Computed values

Compound & Symmetry & System & Theory & Result & measured \\
\hline
Cu3N & Pm-3m & +3% uniaxial strain along [111] & CAM-B3LYP & computed band gap 3.62 eV & unstrained Cu3N (anti-ReO3, Pm-3m): optical gap 1.92 eV (UV-vis absorption) \\
Sc2InAlN4 & R3m, No. 160 & - & DFT-HSE06 & computed band gap 2.07 eV & - \\
Y2Zr2ZnCd3 & I4mm, No. 107 & - & PET-MAD-S 1.6 (machine-learned potential) & polycrystalline transverse sound velocity 1.662 km s⁻¹; Debye temperature from elastic constants 196.7 K & - \\
Ca2SnPb3Te6 & C2, No. 5 & - & DFT-HSE06 & computed band gap 1.35 eV & - \\
scheelite-type calcium molybdate & - & - & DFT (LDA) & atomic volume 12.1 Å^3/atom & volume 12.99 Å³/atom (298 K, diffraction) \\
zinc-blende gallium antimonide & - & under +2.4% shear between [001] and [110] & rev-vdW-DF2 & strain-induced change in total energy 1.791 meV/atom; shear stress component 0.845 GPa & - \\
K2ZrWO6 & Fm-3m, No. 225 & - & WC & computed band gap 1.90 eV & - \\
tantalum monoxide & P4/nmm, No. 129 & - & WC & DOS near EF (about ±0.2 eV) 0.634 states/eV per atom; average Fermi velocity 3.846 10⁵ m/s & - \\